{"formula": "MgIrBi", "sg": "F-43m", "xc": "Meep, on r2SCAN+rVV10", "photomask dense-line image contrast [%]": 97.3, "mask-induced best-focus difference between two pitches [nm]": 5.1}
{"formula": "Zr3B4P", "sg": "P-6m2", "case": "spin-orbit: if heavy", "xc": "r²SCAN", "r2SCAN electron-phonon resistivity at 300 K in the lowest-resistivity direction, including any SOC correction [uOhm cm]": 11.14, "resistivity anisotropy ρ_max/ρ_min (r2SCAN, with any spin-orbit correction)": 5.13, "ρ_ph(77 K) from Ziman's resistivity formula [uOhm cm]": 1.02, "r2SCAN phonon-limited temperature coefficient of resistivity α at 300 K with any correction for spin-orbit coupling [% per K]": 0.459, "r2SCAN Drude scattering time τ of electrons at 300 K, including any SOC correction [fs]": 19.9, "plasma energy ħω_p calculated with r2SCAN, including any SOC shift [eV]": 4.02}
{"formula": "ZrMo2O8", "sg": "C2/m", "xc": "an optimally tuned hybrid (PBE-based, with a spin-orbit correction)", "computed E_g^dir − E_g (optimally tuned hybrid) [eV]": 0.02}
{"formula": "triclinic tungstia", "xc": "r²SCAN", "V/N [Å³/atom]": 13.4, "experiment": "volume 13.19 Å³/atom (diffraction)"}
{"formula": "PbS (lead monosulfide)", "sg": "P4/nnc", "xc": "optB86b-vdW", "magnetic moment per atom [μB per atom]": 0.00}
{"formula": "Au5Si3", "sg": "Cmmm", "xc": "r²SCAN", "magnetic moment per atom [μB per atom]": 0.00}
{"formula": "Li3Sb (trilithium antimonide)", "sg": "Fm-3m", "case": "temperature: 600, bands: hse06, doping: 21", "xc": "Boltzmann transport at a constant relaxation time (r2SCAN's bands fitted to HSE06's, with spin-orbit coupling)", "thermopower at 600 K for electron doping of 10²¹ cm⁻³ within the constant scattering time approximation [uV/K]": -50, "conductivity effective mass m*_c at 600 K for an electron concentration of 10²¹ cm⁻³ [m₀]": 0.42, "N_v*K* at 600 K for an electron density of 10²¹ cm⁻³": 2.8, "doping-optimized n-type power factor at 600 K for a 10 fs scattering time [μW/(cm K²)]": 22.6, "(S²σ)_max for electron doping along the highest-PF axis (CRTA, τ = 10 fs, T = 600 K) [μW/(cm K²)]": 22.6, "ratio of the maximum n-type power factor along the best axis to the worst-axis power factor at the same carrier concentration and 600 K": 1.0}
{"formula": "BaZnO2 (barium zinc oxide)", "sg": "P3121", "xc": "r²SCAN", "d_h [pC/N]": 0.0, "maximum shear piezoelectric coefficient [pC/N]": 22.9, "maximum thickness-shear electromechanical coupling coefficient k² [%]": 12.6}
{"formula": "MoSiP3", "sg": "P-3m1", "xc": "rev-vdW-DF2", "magnetic moment per atom [μB per atom]": 0.00}
{"formula": "ReF4", "sg": "I4/mmm", "xc": "HSE", "computed band gap [eV]": 2.98}
{"formula": "CdAlGe3Si3AsS(11-23) surface", "sg": "R3m", "xc": "r²SCAN", "γ_surf [J m⁻²]": 1.02}
{"formula": "ordered TiGe0.5Si1.5", "sg": "C2221", "xc": "r²SCAN", "magnetic moment per atom [μB per atom]": 0.00}